DFT results

| Formula | Space group | System | Theory | Remark | Result | experimental value |
|---|---|---|---|---|---|---|
| ZnBe3Te4 | No. 121 | temperature: 300 | r²SCAN | - | phonon thermal conductivity along the c axis at 300 K from r2SCAN Boltzmann transport calculations 20.14 W/(m K) | - |
| orthorhombic indium(II) sulfide | No. 58 | start: r²SCAN | G0W0 from r2SCAN | - | smallest direct energy gap from single-shot GW with r²SCAN orbitals and eigenvalues 2.52 eV; r2SCAN-based G0W0 direct–fundamental gap difference 0.57 eV | smallest direct gap 2.58 eV (orthorhombic, single crystal, 10 K, optical absorption) |
| orthorhombic antiperovskite Sr3SiO | - | (100) surface plane | r²SCAN | - | γ_surf 0.64 J/m² | - |
| BeCdSi2As4 | No. 82 | - | HSE06 | - | calculated direct gap Eg^dir 1.85 eV | - |
| CuBe2GaS4 | No. 121 | temperature: 300 | Boltzmann equation in the hybrid HSE06 | - | HSE06-BTE ⟨κl⟩ at 300 K 19.49 W/(m K); lattice thermal conductivity along the least conductive direction at 300 K (BTE, HSE06) 17.08 W/(m K); anisotropy factor κ_lat(max)/κ_lat(min) at T = 300 K from the BTE with the HSE06 hybrid functional 1.21; average fractional linewidth Γ/ω at T = 300 K from the HSE06 phonon BTE 0.77 %; relative coherence contribution to the lattice thermal conductivity at 300 K (BTE, HSE06) 0.67 % | - |
| Ag2CdSiS4 | No. 121 | - | r2SCAN+rVV10 | - | maximum acousto-optic figure of merit M2 for longitudinal waves 6.06 10⁻¹⁵ s³/kg; highest value of the Brillouin figure n⁷p²/(ρv) 747.5 10⁻⁹ m² s/kg; dn_avg/dP 5.05 10⁻³ per GPa; largest stress-optical coefficient 56.1 per TPa | - |
| titanium monoboride | No. 62 | (201) surface plane | r²SCAN | - | γ_surf 3.28 J/m² | - |
| anti-Ruddlesden–Popper Ca4As2O | - | non-spin-polarized | r²SCAN | - | ρ 3.42 g/cm3; E_coh per atom 4.37 eV/atom | - |
| CaLa2Sb2 | No. 139 | - | r2SCAN+rVV10, from the optical spectrum | - | intraband plasma energy ħω_p 2.11 eV | - |
| alpha-WB | I41/amd | - | r²SCAN | - | ρ 15.63 g/cm3; E_compound − E_competing phases -62 meV/atom; E_coh per atom 7.46 eV/atom; DOS at EF 0.28 per eV per atom | density 16 g/cm³ (tetragonal, X-ray density), cohesive energy 7.73 eV per atom (tetragonal, atomization energy from thermochemical data at 298 K) |
| Gd3Y13O24 | P1 | - | r²SCAN | the magnetic order is undecided | largest local moment 6.85 μ_B; magnetic polarization J 0.14 T; energy advantage of parallel spin alignment over the best alternative arrangement -2 meV per magnetic atom | - |
| calcium metaborate-I | - | - | r²SCAN | - | magnetic moment per atom 0.00 μB per atom | - |
| CdInAlSe4 | I-4 | - | r2SCAN+rVV10 | - | ρ 4.95 g/cm3; E_compound − E_competing phases 0 meV/atom; E_coh per atom 3.48 eV/atom | - |
| NaAsTe2 | R-3m | - | r2SCAN+rVV10 | - | E_form -0.41 eV/atom | - |
| Ge4SiS6 | No. 9 | - | r2SCAN+rVV10 | - | ρ 3.26 g/cm3; E_compound − E_competing phases 123 meV/atom; E_coh per atom 3.89 eV/atom | - |
| ScAl3N4 | No. 38 | temperature: 300, grain: 20, mass of: Sc, mass: 69.7 | Boltzmann equation in r2SCAN, with Sc's mass set to 69.7 | - | directionally averaged κL at 300 K from the r2SCAN phonon BTE with one element's mass altered 76.86 W/(m K); lattice thermal conductivity along the most conductive direction at 300 K (BTE, r2SCAN, atomic mass of one element changed) 106.39 W/(m K); κ_lat along the lowest-conductivity axis (T = 300 K, BTE, r²SCAN, mass of one atomic species changed) 61.66 W/(m K); r2SCAN-BTE phonon thermal conductivity anisotropy factor (highest/lowest direction) at 300 K after changing the atomic mass of one element 1.73; mean phonon thermal conductivity of the isotopically pure crystal at 300 K from the Boltzmann transport equation in r2SCAN, with the mass of one element altered 76.91 W/(m K); mean phonon Γ/ω at 300 K (r2SCAN BTE, atomic mass of one species altered) 0.30 % | - |
| Dy12Ge5S28 | No. 1 | - | r2SCANh | - | volume per atom 21.3 Å³ per atom | - |
| RaVS3 | No. 36 | - | time-dependent r2SCAN | - | main peak position of the TDDFT energy-loss function 22.6 eV | - |
| Ag2HgGeTe3S | Cm | - | Meep, on r2SCAN+rVV10 with the gap of HSE06 | - | extinction ratio of the wire grid at 193 nm 23.1 dB; wire-grid polarizer transmittance at 193 nm 29 % | - |
| La3Mg7Tl4 | No. 71 | - | r²SCAN | - | volume per atom 26.8 Å³ per atom | - |
| BaZnSbF | No. 129 | (102) surface plane | r2SCAN+rVV10 | - | E_vac − E_VBM 3.37 eV | - |
| La3SnC | No. 221 | - | r2SCAN+rVV10 | - | bulk modulus 67 GPa | - |
| Mg2InSn3 | Cmmm | start: r²SCAN | G0W0 from r2SCAN | - | G0W0 electron lifetime at 2 eV 10.4 fs; electron IMFP at 2 eV (G0W0) 10.4 nm; τh at 2 eV (G₀W₀) 8.8 fs; hot-hole inelastic mean free path λh at 2 eV from one-shot GW 8.9 nm; electron IMFP at 5 eV (G0W0) 2.3 nm | - |
| BaTl2Pb4 | No. 12 | - | r²SCAN | - | E_form -0.27 eV/atom | - |
| Th2Mn2C3 | No. 12 | double counting: fixed, bands: r2scan, kelvin: 600 | r2SCAN+DMFT at 600 K with a fixed double counting | - | relative change in resistivity for a tenfold reduction in the assumed scattering rate 60 % | - |
| Bi4Te3S3 | No. 8 | - | HSE06 | - | calculated direct gap Eg^dir 0.64 eV | Bi2Te1.5S1.5 (alloy, R-3m): band gap 0.2 eV (ARPES at 10-80 K) |
| Ho2C2Te | No. 12 | - | r²SCAN | 4f levels left out | calculated energy band gap 0.00 eV | - |
| Cu2ZnSi | No. 225 | - | r²SCAN | - | volume per atom 12.5 Å³ per atom | - |
| cubic Laves phase lanthanum dialuminide | - | - | r2SCAN+rVV10 | - | magnetic moment per atom 0.00 μB per atom | - |
| rhombohedral tetraaluminium tricarbide | - | - | r²SCAN | - | E_form -0.21 eV/atom | formation enthalpy -215 kJ/mol, or -0.318 eV/atom (298 K) |
| HgIn6Te4 | No. 2 | - | r2SCAN+rVV10 | - | ρ 6.95 g/cm3; E_compound − E_competing phases 98 meV/atom; E_coh per atom 2.65 eV/atom; DOS at EF 0.31 per eV per atom | - |
| Y3InN2 | No. 194 | - | phonons alone in r2SCAN, at 300 K | - | electron λ_mfp (300 K, r2SCAN, any SOC correction applied) 6.3 nm; ρph(300 K) 34.90 uOhm cm | - |